First-principles data

cubic potassium zinc fluoride / GW (G0W0@PBE) / calculated E_gap 7.27 eV
GeSi4 (space group #166), (0001) in-plane biaxial strain of -1.5%, no out-of-plane cell relaxation / GFN1-xTB (tight binding) / elastic strain energy 6.646 meV atom⁻¹ / half-trace of the in-plane stress tensor (compression negative) -3.307 GPa
Al2Ga2O8Sn (space group #12) / HSE06 / calculated lowest direct bandgap 4.877 eV
PbSi3Ge4 (space group Amm2) / SevenNet-0 (machine-learned potential) / formation energy per atom 0.13 eV/atom
B2 ZrRu (space group Pm-3m), at 8 GPa / WC / density of states within about 0.2 eV of the Fermi energy 0.301 states/eV per atom
GaIn3P4 (space group #25), ε_biax = +3% in the (001) plane / PBEsol / volume 24.6 Å3/atom
magnesium sulfide (space group #216) / PET-OMat-S (machine-learned potential) / volume 23.1 Å3/atom; vs experiment: MgS (Fm-3m): volume = 17.61 Å³/atom (diffraction)
ClPW, 2D form, in-plane εxx = εyy = +2% / PBE (remark: doubtful) / ionization potential (IP) 6.17 eV